Mg2CdSe3 in Cmc21
functional: PET-OMAD-S (machine-learned potential)
orientation-averaged phonon thermal conductivity at 300 K: 3.913 W/m·K
lattice thermal conductivity (κxx + κyy + κzz)/3 at 300 K with one isotope per element: 4.018 W/m·K

HfNbRuZn in I4/mmm, #139
functional: HSE06
wavenumber of the lowest-lying optical phonon at the Brillouin zone centre (negative if imaginary): 99.22 cm-1

MgCdSi₂P₄ in I4̄, #82
functional: HISS+SOC
calculated E_gap: 2.39 eV

Sc₄Ru₃Ir in Im3̄m, #229
functional: r2SCAN
volume per atom: 16.4 Å³/atom

CuInSiS4 in I-4, +0.5% biaxial strain in the (001) plane
functional: r2SCAN
volume per atom: 21.9 Å³/atom

Ruddlesden-Popper K₃Zn₂F₇, +1.6% (100) biaxial strain
functional: optB88-vdW
strain energy: 2.865 meV atom⁻¹
avg. in-plane stress (+ = tension): 1.759 GPa

CV₂ in P3̄m1, #164
functional: PBEsol
volume per atom: 10.6 Å³/atom
experiment: CV2 (Pbcn): volume 10.99 Å³/atom (diffraction)

Ag₂Zn₃Al in R3̄m, #166
functional: HSE06
ΔEf: 0.00 eV per atom

Al₂SiTe in I4̄2d, #122, applied [001]–[100] shear of +1.5%
functional: r2SCAN
wavenumber of the lowest-lying optical phonon at the Brillouin zone centre (negative if imaginary): 81.04 cm-1

MoVCu2Ge4 in P4mm
functional: r2SCAN
ΔEf: -0.04 eV per atom

iron pernitride (FeN₂) in Pnnm, #58
functional: AM05
total magnetic moment per atom: 0.00 μB/atom

Ba₈SiGe₃O₁₆ in Pm, #6
functional: HSE06
calculated E_gap: 5.90 eV

LaCN2F in Cmcm
functional: PBEsol
GH: 40.83 GPa
E_VRH: 108.5 GPa
Poisson's ratio (Voigt–Reuss–Hill average): 0.329
polycrystalline P-wave velocity: 5.611 km s⁻¹
speed of sound (shear waves, polycrystal): 2.832 km s⁻¹

TaMo₃ in Fm3̄m, #225
functional: r2SCAN+SOC
mean density of states in a window of roughly ±0.2 eV centred on EF: 0.479 states/eV per atom
avg. Fermi velocity vF: 6.916 10⁵ m/s

ordered Sn₀.₂Ge₀.₈ in R3m, #160, external pressure of 3 GPa
functional: BLYP
mean density of states in a window of roughly ±0.2 eV centred on EF: 0.069 states/eV per atom

3R-zinc thioindate, +1% (0001) biaxial strain
functional: r2SCAN+D3(BJ)
wavenumber of the lowest-lying optical phonon at the Brillouin zone centre (negative if imaginary): 34.73 cm-1

LaZnPO in R3̄m, #166, -4.5% axial strain in the [112̄0] direction
functional: r2SCAN+D3(BJ)
calculated E_gap: 1.23 eV
experiment: unstrained LaZnPO (phase not stated): optical gap 1.7 eV (direct allowed; weak absorption tail below 3 eV, assigned with bulk data and calculations, optical absorption)

PdNiGa₂ in P4/mmm, #123
functional: vdW-DF-cx
mean density of states in a window of roughly ±0.2 eV centred on EF: 0.444 states/eV per atom
avg. Fermi velocity vF: 6.531 10⁵ m/s

BaCa₂P₂ in P3̄m1, #164, +3% axial strain in the [112̄0] direction
functional: PBEsol
wavenumber of the lowest-lying optical phonon at the Brillouin zone centre (negative if imaginary): 76.90 cm-1
direction-averaged optical dielectric constant: 7.077
polarization-averaged long-wavelength refractive index: 2.660

La2CuSi3 in P-6m2, on the lattice of La2AgSi3
functional: LDA
calculated E_gap: 0.00 eV

CsAlSi in P63/mmc
functional: HSE06
calculated E_gap: 0.52 eV

Ru₃ZnGa₂ in P4/mmm, #123
functional: HSE06
elastic stiffness coefficient c33: 268.6 GPa
elastic stiffness coefficient c44: 133.2 GPa
Poisson's ratio (Voigt–Reuss–Hill average): 0.330
polycrystalline P-wave velocity: 5.558 km s⁻¹
speed of sound (shear waves, polycrystal): 2.803 km s⁻¹
Debye temperature (elastic): 393.5 K

HfZr₂TiN₂ in Amm2, #38
functional: PBEsol
mean density of states in a window of roughly ±0.4 eV centred on EF: 0.519 states/eV per atom

Ti₃W₅ in Cmmm, #65
functional: PET-OMat-S (machine-learned potential)
wavenumber of the lowest-lying optical phonon at the Brillouin zone centre (negative if imaginary): 102.2 cm-1